Calculated properties

Ga2Al2N3As (P3m1, trigonal), +1% (0001) biaxial strain
functional: PET-MAD-S 1.6 (machine-learned potential)
volume per atom: 13.3 Å³ per atom

TiGeO4 (Pmn21, orthorhombic)
functional: PET-OMat-S (machine-learned potential)
volume per atom: 10.2 Å³ per atom

LaSi3Ge2 (Imm2, orthorhombic)
functional: PET-OMAD-S (machine-learned potential)
volume per atom: 18.7 Å³ per atom

TaW5 (Cmmm, orthorhombic), pressurized to 6 GPa
functional: CHGNet 0.3.0 (machine-learned potential)
volume per atom: 16.1 Å³ per atom

CsCl-type FeAl
functional: PBEsol
volume per atom: 11.5 Å³ per atom
expt.: volume 12.32 Å³/atom (diffraction)

ScCuSnS3 (P21/m)
functional: SG4
volume per atom: 18.5 Å³ per atom

Hf2Nb2CN2 (Imm2, orthorhombic)
functional: r²SCAN
volume per atom: 12.9 Å³ per atom

BaCu2TiTe3Se (P1)
functional: PET-OMat-S (machine-learned potential)
volume per atom: 30.8 Å³ per atom